r²SCAN gives chalcopyrite AgGaSe2 (+0.8% uniaxial strain along [110]) (remark: without LO-TO splitting) a top zone-centre optical mode of 241 cm⁻¹. Experimentally, unstrained AgGaSe2 (I-42d) has a highest zone-centre phonon of 252 cm⁻¹ (by infrared spectroscopy).
r2SCAN+SOC gives TaZrV2N4 (Pmm2) a cell volume per atom of 10.1 Å³/atom.
RPA@r2SCAN gives LiRhF4 (Cmmm) a formation energy of -2.13 eV atom⁻¹.
HSE gives T2-MgAl2C2 a calculated electronic band gap of 2.52 eV.
DD-RSH-CAM gives AgAl3As2Te2 (P-4m2) a calculated electronic band gap of 1.74 eV.
GGA-PBEsol predicts that CsSrP (P4/nmm) (remark: doubtful: two programs disagree under PBEsol) has an orientation-averaged phonon thermal conductivity at 300 K of 1.105 W m-1 K-1, a lattice contribution to the thermal conductivity normal to the c axis at 300 K of 1.345 W m-1 K-1, a lattice contribution to the c-axis thermal conductivity at 300 K of 0.626 W m-1 K-1 and a mean phonon thermal conductivity κph at 300 K, excluding phonon-isotope scattering of 1.107 W m-1 K-1.
PBEsol0+SOC gives Cd2Hg3STe4 (Cm) (-2.4% uniaxial strain along [010]) a calculated electronic band gap of 0.67 eV.
GGA-PBEsol predicts that Pd2Pt2Al (C2/m) has a calculated density of 14.38 g/cc, a mean nearest-neighbor separation of 2.698 Å, a unit-cell parameter a of 8.581 Å, a b lattice parameter of 3.929 Å, a cell parameter along the c axis of 6.037 Å and an angle between the a and c axes of the conventional cell of 134.4 deg.
r²SCAN gives Sr3Ca3GeO8 (C2/m) (remark: doubtful) a directionally averaged hole effective mass (harmonic mean) of 1.184 m_e.
r²SCAN predicts that NaSbS2 (R3m) has an electron effective mass of 0.25 m_e.
r²SCAN gives ScAgCuGa (F-43m) a calculated density of 7.397 g/cc, a mean nearest-neighbor separation of 2.753 Å, a unit-cell parameter a of 6.357 Å and an average distance from the Ga site to its 8 nearest neighbors of 2.753 Å.
HSE gives MgTiZn2 (Fm-3m) a min. optical phonon freq. at Γ (imag. as negative) of 141.4 cm⁻¹.
HSE predicts that Ba3Pt3Al2ZnIn3 (Cm) has a N(E) within ~0.4 eV of EF of 0.449 states/eV per atom and a formation energy referenced to the R3m phases of BaPtZnIn and BaPtAlIn of -8.666 meV atom⁻¹.
HSE gives Bi2O2Se (I4/mmm) a formation energy of -0.90 eV atom⁻¹. Experiment gives Bi2O2Se (I4/mmm) a formation enthalpy of -438 kJ/mol (give or take 0.035, at 298 K, from decomposition pressures).
HSE predicts that Ta4Cr3 (P6/mmm) (+2.4% uniaxial strain along [0001]) has a min. optical phonon freq. at Γ (imag. as negative) of 99.80 cm⁻¹.
r²SCAN predicts that ordered RbAlSi0.5Ge0.5 (Amm2) has a unit-cell parameter a of 11.67 Å, a calculated density of 2.937 g/cc, a mean nearest-neighbor separation of 2.914 Å and a mean separation ⟨d⟩ between aluminum and its 3 closest neighbors of 2.464 Å.
HSE predicts that Ba4SrN2S2 (C2/m) has a cell volume per atom of 29.0 Å³/atom.
HSE gives Ca4TeSI2 (P2/m) a calculated electronic band gap of 0.00 eV.
evGW0@r2SCAN gives BaSrH3Br (C2/m) a calculated electronic band gap of 4.07 eV.
optB88-vdW predicts that CuPF6 (Fm-3m) has an electron effective mass of 0.54 m_e.
GGA-PBEsol predicts that Ni3Au3Ag2 (Fmm2) has a mean separation ⟨d⟩ between nickel and its 12 closest neighbors of 2.731 Å.
HSE06+D3 gives SiHF3 (Cmc2_1) (at 3 GPa) a min. optical phonon freq. at Γ (imag. as negative) of 60.48 cm⁻¹.
PET-MAD-S 1.6 (machine-learned potential) gives TiTaNbIr (F-43m) a longitudinal wave velocity of the polycrystalline aggregate of 4.466 km/s, an aggregate shear-wave velocity VS of 2.255 km/s and a Debye temperature (elastic) of 296.8 K.
PET-OMat-S (machine-learned potential) gives ScMgLa2 (Pmm2) a bulk modulus B of 27 GPa.
HSE06+D3 gives SbF3 (Ama2) (remark: doubtful: two programs disagree under rVV10) a cell parameter along the c axis of 5.012 Å. Experimentally, SbF3 (Ama2) has a = 7.26, b = 7.46, c = 4.95 Å (diffraction, on the paper's own axes).
WC gives MgTe (Pmmn) a calculated direct gap Eg,dir of 2.161 eV. In the lab, MgTe (F-43m) shows a band gap of 3.6 eV.
LDA predicts that Ba2NH (R3m) has a calculated electronic band gap of 1.36 eV.
GGA-PBEsol gives tetragonal YSF (remark: doubtful) a mean clamped-ion dielectric constant of 6.070 and a long-wavelength index of refraction (isotropic average) of 2.464.
SOGGA predicts that ordered Sc0.25In0.25Al0.5N (R-3m) has a directionally averaged hole effective mass (harmonic mean) of 0.682 m_e, a GH of 150.9 GPa, an E_VRH of 370.5 GPa, an elastic stiffness c11 of 447.1 GPa and an elastic stiffness c12 of 130.6 GPa.
LDA predicts that Mg2ScAu (P4mm) has a N(E) within ~0.2 eV of EF of 0.468 states/eV per atom.
r²SCAN predicts that BeAl2Te4 (I-4) has a cell volume per atom of 29.2 Å³/atom.
MACE-MPA-0 (machine-learned potential) gives CdMgTe2 (Pmm2) a cell volume per atom of 35.7 Å³/atom.